Simulation summary

PbCdSn2Se4 in Imma, no. 74 by PET-MAD-S 1.6 (machine-learned potential) → formation energy from the elements -0.52 eV/atom
IrPtNiSi3 in Pmm2, no. 25 by PBEsol+DMFT → largest long-lived d-shell local moment in the paramagnetic state 0.000 μB, largest instantaneous d-shell moment m_inst 0.968 μB, quasiparticle mass renormalization 1.028
KTlAu2I4 in I222 by WC → calculated lowest direct band-gap energy E_dir 2.535 eV
La2PbI2 in R-3m, no. 166, -0.5% biaxial strain in the (001) plane by rev-vdW-DF2 (remark: doubtful: the gap is so narrow that the bands may be inverted) → CBM effective mass 0.31 m_e
Sr4Ag3Sn in Pmm2, no. 25, +2% biaxial strain in the (001) plane by PBEsol → average DOS within approximately ±0.2 eV of the Fermi level 0.703 states/eV per atom, average in-plane stress (tensile positive) 0.999 GPa
SnC2N2S2 in P-1, no. 2 by r2SCAN+rVV10 → formation energy from the elements 0.05 eV/atom
K2O8IBr in I-4m2 by LDA → cell volume per atom 16.1 Å³ per atom
HfO2 in P42/nmc, +1.6% uniaxial strain along [110] by WC (remark: doubtful) → orientationally averaged effective hole mass (harmonic average) 1.531 m_e
Ti3Ru in Fm-3m, no. 225 by HSE06 (remark: doubtful: it includes the strain energy of another functional's geometry) → formation energy from the elements -0.46 eV/atom
PdPt2NiGe2 in P3m1, no. 156, at 1.5 GPa by HSE06 → average DOS within approximately ±0.2 eV of the Fermi level 0.252 states/eV per atom
MnTe2 in R-3m, no. 166, -0.8% biaxial strain in the (0001) plane by LDA → magnetic moment per atom 0.94 μ_B/atom
CH3SiNO in Pnma by CHGNet 0.3.0+D3(BJ) (machine-learned potential) (remark: doubtful: it relaxed to a cell whose proportions differ from the given one's by over 8%) → cell volume per atom 13.3 Å³ per atom
B-Ta2O5 in C2/c, no. 15, +0.5% biaxial strain in the (001) plane by HSE06 → calculated energy gap 4.62 eV; vs experiment: unstrained Ta2O5 (phase not stated): band gap = 3.9 eV
MnCo3 in P-6m2, no. 187 by PBEsol (remark: doubtful) → elastic stiffness constant C12 180.6 GPa, elastic stiffness constant C13 114.7 GPa, elastic stiffness constant C33 479.8 GPa, elastic stiffness constant C44 124.9 GPa, maximum site-projected spin moment 1.404 μB, magneto-crystalline anisotropy energy per atom (positive values indicate an easy axis) 0.028 meV per atom; vs experiment: Co0.75Mn0.25 (alloy, Fm-3m): ordered moment = 0.6 μB (for Co, average moment)
GaAs5 in Cc, at 2 GPa by HSE12s → calculated energy gap 0.00 eV
PbHg4S5 in I4/mmm, no. 139, at 0.5 GPa by LDA → calculated energy gap 0.00 eV
GaNbF8 in Cmmm by HSE06+D3 → median photon energy of the optical transitions 12.96 eV
Sc3In3Sb2Se4 in P-1, no. 2 by PBEsol → formation energy from the elements -0.86 eV/atom
Be3Cd3SeTe5 in P3m1, no. 156, on the lattice of Be3Zn3SeTe5 by r2SCAN → CBM effective mass 0.24 m_e
Cs2NbO3F in I4mm, no. 107 by DSH → calculated energy gap 4.37 eV
PdFeCl4 in I-4, no. 82, spins 90° spiral by HSE06 → magnetic moment per atom 0.00 μ_B/atom
RbVCl6 in C2/m, no. 12 by PET-OMat-S (machine-learned potential) (remark: doubtful: it relaxed to a cell whose proportions differ from the given one's by over 8%) → lowest Γ-point phonon frequency excluding acoustic modes (imaginary reported as negative) 30.21 1/cm
K2In2S3Te in C2 by PBEsol → formation energy from the elements -0.84 eV/atom
Ba3GeO in Pm-3m, no. 221 by LDA → longitudinal wave velocity of the polycrystalline aggregate 3.854 km/s, aggregate shear-wave velocity V_S 2.225 km/s, Debye temperature Θ_D from the average sound velocity 239.1 K